Computed values

| Compound | Space group | System | experiment | Theory | Remark | Result |
|---|---|---|---|---|---|---|
| ordered MgS0.5Se0.5 | P3m1, trigonal | - | - | PBEsol | - | formation energy per atom -1.31 eV atom⁻¹ |
| ordered W0.5Mo0.5N | P3m1, trigonal | under biaxial strain of +1.2% in the (0001) plane | - | r2SCAN | - | computed band-gap energy 0.00 eV |
| Ga | I-43d, cubic | - | - | PBE | doubtful: it includes the strain energy of another functional's geometry | relative energy E_rel (reference: Cmce structure) 29.77 meV/atom |
| Ag3PO4 | C2/c, monoclinic | under biaxial strain of +2% in the (010) plane | - | HSE06@PBE | - | computed band-gap energy 1.65 eV |
| TiS2 | P-3m1, trigonal | - | volume = 19.14 Å³/atom (diffraction) | LDA | - | volume per atom 17.2 Å^3/atom |
| B11 CuTi | - | under uniaxial strain of -2% in the [001] direction | - | PBE | - | mean ε_trans 0.747 % |
| Zr5HfN6 | Cm, monoclinic | - | - | PBEsol | - | volume per atom 11.7 Å^3/atom |
| V3NbO8 | C222, orthorhombic | - | - | PBEsol | - | computed band-gap energy 0.00 eV |
| InGaSSe | P-6m2 | - | - | r2SCAN+D4 | - | formation energy per atom -0.69 eV atom⁻¹ |
| ordered W0.75Mo0.25O3 | Pmm2, orthorhombic | - | - | r2SCAN | doubtful | electron band mass 0.27 m0 |
| Co2NiSi6 | I4/mmm | -1% biaxial strain in the (001) plane | - | PBEsol | - | lattice parameter along the a axis 3.728 Å; lattice constant c 16.18 Å; crystallographic density Dx 5.097 g/cc; mean distance to the closest neighbouring atom 2.287 Å; shortest center-to-vertex distance in the Ni coordination polyhedron 2.320 Å; longest Ni–X distance (X = first-shell neighbor) 2.320 Å |
| ZrW2TiSi4 | Pm | - | - | PBE | - | formation energy per atom -0.36 eV atom⁻¹ |
| TiRuIrAl | P4mm | - | - | HSE03 | - | computed band-gap energy 0.00 eV |
| Ga2Fe3La2Sm3 | I2_13, cubic | - | - | PBE | - | formation energy per atom -0.14 eV atom⁻¹ |
| Al2ScP2As | P-6m2, hexagonal | - | - | LDA | - | computed Eg (direct) 0.578 eV |
| RuLaCa2O6 | R-3, rhombohedral | - | - | MACE-MPA-0 (machine-learned potential) | not the ground state; without LO-TO splitting | top zone-centre optical mode 663 cm-1 |
| ordered Zr0.25Ti0.75O2 | C222, orthorhombic | [001] axis strained by +3%, remaining dimensions unchanged | - | rigid-ion Morse (force field) | - | strain-induced change in total energy 10.98 meV/atom; axial stress under uniaxial loading (tensile positive) 9.315 GPa |
| Mo2W2Nb | Fmm2, orthorhombic | under biaxial strain of -1.5% in the (001) plane | - | MACE-MPA-0 (machine-learned potential) | - | volume per atom 16.1 Å^3/atom |
| ZrSiC2 | P6_3mc, hexagonal | - | - | PBEsol | - | computed Eg (direct) 0.836 eV |
| PtK2C2 | P-3m1, trigonal | [11-20]–[1-100] shear strain: +3.6% | - | PBE | - | mean distance to the closest neighbouring atom 2.118 Å; shortest center-to-vertex distance in the Pt coordination polyhedron 1.972 Å; longest Pt–X distance (X = first-shell neighbor) 1.972 Å |
| PbSi5C6 | P3m1, trigonal | - | - | LDA | doubtful: it includes the strain energy of another functional's geometry | formation energy per atom 0.16 eV atom⁻¹ |
| TiNbCo6 | P-6m2 | - | - | PBEsol | doubtful | magnetization M 0.55 Bohr magnetons per atom |
| MgZnSi2N4 | P21 | -4.5% uniaxial strain along [001] | - | PBE | - | electron band mass 0.35 m0 |
| GaBNP | P3m1, trigonal | - | - | PET-OMat-S (machine-learned potential) | doubtful: it includes the strain energy of another functional's geometry | formation energy per atom -0.32 eV atom⁻¹ |
| Pb3Ni2O8 | C2, monoclinic | - | - | PBE+U | - | lattice parameter along the a axis 9.086 Å; length of lattice vector b 6.746 Å; lattice constant c 5.634 Å; angle β between the conventional lattice vectors a and c 98.20 deg |
| VTl3Se4 | I-43m, cubic | - | - | GW (G0W0@PBE) | - | computed band-gap energy 2.50 eV |
| CrMn5GaGe | Amm2 | +3.6% shear strain between [001] and [010] | - | MACE-MPA-0 (machine-learned potential) | doubtful: it relaxed to a cell whose proportions differ from the given one's by over 8% | strain-induced change in total energy 4.995 meV/atom; shear stress σs 3.579 GPa |
| Bi3SbSeTe5 | Cm, monoclinic | under biaxial strain of +2% in the (100) plane | - | PBE+D3 | - | volume per atom 34.0 Å^3/atom |
| PbZrO3 | Amm2 | - | - | vdW-DF-cx | - | computed Eg (direct) 2.873 eV |
| Al2Zr5C3 | R-3m, rhombohedral | under biaxial strain of +1% in the (0001) plane | - | r2SCAN | - | electronic DOS in a window of about ±0.2 eV centered on the Fermi energy 0.247 states/eV per atom |
| ZnMgPI | - | 2D slab, uniaxial strain of +3% in the sheet plane, transverse to the shortest primitive vector, no Poisson relaxation | - | PBE+D3(BJ) | doubtful | ionization potential 3.30 eV |
| Ag5PS4I2 | Amm2, orthorhombic | under biaxial strain of -1% in the (001) plane | - | PET-OMat-S (machine-learned potential) | - | volume per atom 24.8 Å^3/atom |